Within DFT (PBE), orthorhombic Cd2Sn2S3Te [#47] (at 3 GPa) is found to have a unit-cell parameter a of 4.022 Å, a b-axis lattice constant of 5.842 Å, a c-axis length of 8.044 Å, a volumetric mass density of 6.026 g cm⁻³, a mean NN distance of 2.808 Å and a minimum distance from Te to its nearest neighbors of 2.921 Å.
SrLaGaO4 [I4mm] (+1.5% biaxial strain in the (110) plane, other dimensions held) was studied in vdW-DF-cx, where its effective mass of electrons equals 0.80 m0.
Within r2SCAN meta-GGA, orthorhombic K2PO3F [#62] (ε_[100] = +1.2%, uniaxial) is found to have a unit-cell parameter a of 7.637 Å, a b-axis lattice constant of 5.917 Å, a c-axis length of 10.03 Å, a volumetric mass density of 2.582 g cm⁻³, a mean NN distance of 1.861 Å and a minimum distance from P to its nearest neighbors of 1.504 Å. In experiments on K2PO3F (Pnma), a = 7.543, b = 5.953, c = 10.16 Å (Structure determination, on the paper's own axes).
Sn4S5Se3 [Cm] (-2% biaxial strain in the (001) plane) was studied in DFT (PBEsol), where its V/N equals 23.6 Å3/atom.
cubic perovskite SrTiO3 was studied in DFT (PBE) (remark: without LO-TO splitting), where its highest phonon wavenumber at q = 0 (without LO–TO splitting) equals 509 cm-1. In the lab, SrTiO3 (Pm-3m) shows a highest zone-centre phonon of 544 cm⁻¹ (cubic perovskite, single crystal, 300 K, infrared ellipsometry).
orthorhombic CdVO3 [#62] was studied in PBE+U, where its heat of formation equals -2.08 eV atom⁻¹.
tetragonal Sb2S2Te [#139] was studied in DFT (PBEsol) (remark: without LO-TO splitting), where its highest phonon wavenumber at q = 0 (without LO–TO splitting) equals 291 cm-1.
Within r2SCAN meta-GGA, NaCl-type LiI (at 4 GPa) (remark: without LO-TO splitting) is found to have a highest phonon wavenumber at q = 0 (without LO–TO splitting) of 213 cm-1. In the lab, LiI (Fm-3m) shows a highest zone-centre phonon of 144 cm⁻¹ (film, far-infrared transmission).
Within DFT (PBEsol), Rb2WO4 [Fd-3m] is found to have an effective mass of electrons of 0.64 m0.
Within DFT (PBE), trigonal MgCo7O8 [#156] (ε_[0001] = +0.75%, uniaxial) (remark: not the ground state) is found to have a largest atomic spin magnetic moment of 2.553 μB, an energy relative to the unstrained structure of 0.286 meV atom⁻¹ and a uniaxial stress (tension positive) of 1.073 GPa.
monoclinic Zr4PtZn [#12] was studied in PW91, where its D(E) averaged from about 0.2 eV below to about 0.2 eV above EF equals 0.707 states/eV per atom.
Within DFT (PBE), Ga2AlP2Sb [P3m1] is found to have a single-crystal elastic constant C44 of 34.64 GPa, a polycrystalline Poisson's ratio ν (Hill average) of 0.253, a HV (empirical estimate) of 5.712 GPa, a polycrystalline P-wave velocity of 5.293 km s⁻¹, a transverse acoustic velocity vT in polycrystalline form of 3.042 km s⁻¹ and a Debye temperature from elastic constants of 350.2 K.
Within r2SCAN meta-GGA, hexagonal HfVAlC [#187] (ordered P3m1 structure with 0% unlike-atom pairs) is found to have a D(E) averaged from about 0.4 eV below to about 0.4 eV above EF of 0.467 states/eV per atom.
Within DFT (PBE), monoclinic Sn2PbSi5 [#6] (biaxially strained by +1.2% in the (001) plane) is found to have a first-shell Pb bond distance (max.) of 2.900 Å and a strain perpendicular to the (001) plane of -0.556 %.
Within DFT-LDA, orthorhombic MgAg2 [#71] (ε_[001] = -2.25%, uniaxial) is found to have a minimum optical phonon frequency ω_min at the Γ point (imaginary modes negative) of 109.3 cm-1.
tetragonal ZrTiN2 [#123] was studied in DFT (PBEsol) (remark: without LO-TO splitting), where its highest phonon wavenumber at q = 0 (without LO–TO splitting) equals 582 cm-1.